Simulation summary

metallic rhodium [#227]
functional: LDA
density of states within about 0.2 eV of the Fermi level: 2.137 states/eV per atom
largest spin moment on one atom: 0.000 μB

Sn₃Si [#156], biaxial ε∥ = -1%, (0001) plane
functional: SCAN
volume: 30.5 Å³ per atom

vacancy-ordered double perovskite cesium hexaiodostannate(IV)
functional: r2SCAN
lowest optical phonon at the zone centre (negative if imaginary): 11.79 cm⁻¹

Ti₃CN₂ [#15]
functional: PBEsol
volume: 9.5 Å³ per atom

AlBN₂ [#187], at a pressure of 1.5 GPa
functional: PBE+D3(BJ)
hole mass (harmonic mean over directions): 1.846 m_e

Al₄SbAs₃ [#215], biaxial ε∥ = -0.75%, (001) plane
functional: PBE
energy relative to the unstrained cell: 0.909 meV/atom
mean in-plane stress, positive in tension: -0.752 GPa

1T-hafnium(IV) selenide, biaxial ε∥ = +3%, (0001) plane
functional: LDA
lowest optical phonon at the zone centre (negative if imaginary): 95.07 cm⁻¹

RbTi2CP [P4mm]
functional: PET-OMAD-S (machine-learned potential)
elastic constant C11: 103.9 GPa
elastic constant C12: 68.16 GPa
elastic constant C13: 22.14 GPa
elastic constant C33: 63.45 GPa
elastic constant C44: 0.28 GPa

TiNbRu₄Al₂ [#166], biaxial ε∥ = +0.5%, (0001) plane
functional: r2SCAN
volume: 14.3 Å³ per atom

Hf2WVO8 [Cmmm]
functional: r2SCAN
formation energy: -3.03 eV per atom

ZrSi3CGe3 [Pmm2]
functional: PET-OMAD-S (machine-learned potential)
lowest optical phonon at the zone centre (negative if imaginary): 50.83 cm⁻¹

SrAl2HfO6 [Imm2]
functional: PBE
longest distance from Sr to its first shell of neighbours: 2.518 Å

Hf₂TiS₆ [#164], fixed Hf₂TiSe₆ cell
functional: HSE06
theoretical band gap: 1.39 eV

GeBiSbS₄, 2D sheet, isotropic in-plane strain of +3.2%
functional: LDA
energy relative to the unstrained cell: 13.10 meV/atom
mean in-plane stress, positive in tension: 3.727 N/m

LuAlHfO₅ [#38], at a pressure of 4 GPa
functional: HSE06@PBE
theoretical band gap: 5.68 eV

cubic cadmium(II) sulfide [#216]
functional: PBEsol
remark: without LO-TO splitting
highest zone-center phonon: 232 cm⁻¹
observed: CdS (F-43m): highest zone-centre phonon = 246 cm⁻¹ (film, 4.1 nm, 100 K, in situ resonant Raman)

PbZn₂S₂Se [#156]
functional: PET-MAD-S 1.6 (machine-learned potential)
formation energy: -0.73 eV per atom

Nb3VSe8 [P3m1], +3.38% shear strain between [0001] and [1-100]
functional: RPBE
density of states within about 0.4 eV of the Fermi level: 0.645 states/eV per atom
spin polarisation near the Fermi level: -8.85 %
largest spin moment on one atom: 0.942 μB

Ge₂Ga₂S₅ [#164]
functional: rev-vdW-DF2
formation energy: -0.50 eV per atom

Al₄P₃As [#25]
functional: GFN1-xTB (tight binding)
remark: without LO-TO splitting
highest zone-center phonon: 397 cm⁻¹

zinc-blende aluminium phosphide [#216]
functional: PBEsol
bulk modulus: 87 GPa
observed: bulk modulus = 95 GPa

cubic perovskite barium titanium oxide
functional: PBEsol
electron effective mass: 0.58 electron masses
observed: BaTiO3 (P4mm): electron mass = 6.5 m_e

Tl₂Al₂SSe₃ [#156], [11̄00] axis strained uniaxially by -1.6%
functional: PET-OMat-S+D3(BJ) (machine-learned potential)
volume: 25.9 Å³ per atom

InGa3Sb4 [R3m]
functional: r2SCAN
volume: 30.4 Å³ per atom